Zr6RuIn [R-3], neutral Ru vacancy, 32-atom cell, from the pure elements
functional: r2SCAN+D3(BJ)
remark: doubtful: it includes the strain energy of another functional's geometry
formation energy: 2.95 eV

barium zirconate (BaZrO3) [R-3, #148]
functional: DFT-r2SCAN
formation energy: -3.53 eV per atom
experiment: BaZrO3 (Pm-3m): formation enthalpy -1780 kJ/mol, or -3.689 eV/atom (298 K, Barin's thermochemical tables)

LaIrZn11 [P-1, #2]
functional: HSE12
density of states within about 0.4 eV of the Fermi level: 0.259 states/eV per atom

Cs2NaScH6 [Fm-3m], (110) surface, 12.5 Å film
functional: PET-MAD-S 1.6 (machine-learned potential)
surface energy: 0.40 J/m²

M-type LuTaO4 [C2/c], Mn substituting for Ta, 1 in 4
functional: TPSS
net spin moment of the cell: 2 μB
largest spin moment on one atom: 1.647 μB

In5As3S3 [Pm], Sn substituting for In (next to 4 As), 1 in 15
functional: DFT (LDA)
remark: doubtful: it includes the strain energy of another functional's geometry
substitution energy: 0.91 eV

IrCoPbO6 [P-31m]
functional: DFT (LDA)
density of states within about 0.4 eV of the Fermi level: 0.696 states/eV per atom
spin polarisation near the Fermi level: -12.75 %
largest spin moment on one atom: 0.378 μB

PbCd4Te5 [I4/m, #87]
functional: PET-OMat-S (machine-learned potential)
volume: 30.2 Å³ per atom

Hf5N4 [R-3m, #166], (10-11)-oriented surface, 5.5 Å thick
functional: DFT-PBEsol
remark: doubtful: the cells may differ in a second way, such as a distortion that only some of them made, so their differences needn't come from the stated change
surface energy: 2.50 J/m²

Hg2Zn3Se3Te2 [Cm, #8], Zn-site In (site 1 of 3), substitution level 1/9
functional: PET-OMat-S+D3(BJ) (machine-learned potential)
substitution energy: 0.45 eV

Fe2AlB2 [Cmmm, #65], Fe-site Mn, substitution level 1/10
functional: DFT-PBEsol
density of states within about 0.4 eV of the Fermi level: 0.504 states/eV per atom
spin polarisation near the Fermi level: -0.08 %
net spin moment of the cell: 11.16 μB
largest spin moment on one atom: 1.216 μB

Cd2ZnSeTe2 [Cm], Br substituting for Se, 1 in 6
functional: PET-MAD-S 1.6 (machine-learned potential)
substitution energy: 0.29 eV

CrTi2ZrN4 [R3m, #160], (11-20)-oriented surface, 7.6 Å thick
functional: DFT-r2SCAN
density of states within about 0.2 eV of the Fermi level: 0.282 states/eV per atom
spin polarisation near the Fermi level: 2.17 %
largest spin moment on one atom: 3.196 μB

BaMgGa [P4/nmm, #129]
functional: PET-OMAD-S (machine-learned potential)
volume: 29.5 Å³ per atom

PbFAt, Ge substituting for Pb in a sheet, 1 in 8
functional: DFT-r2SCAN
remark: doubtful
ionization potential: 6.02 eV

CaIn2O4 [Cmcm], neutral Ca vacancy, 28-atom cell
functional: DD-RSH-CAM
calculated gap between filled and empty levels: 1.868 eV
net spin moment of the cell: 2 μB
largest spin moment on one atom: 0.895 μB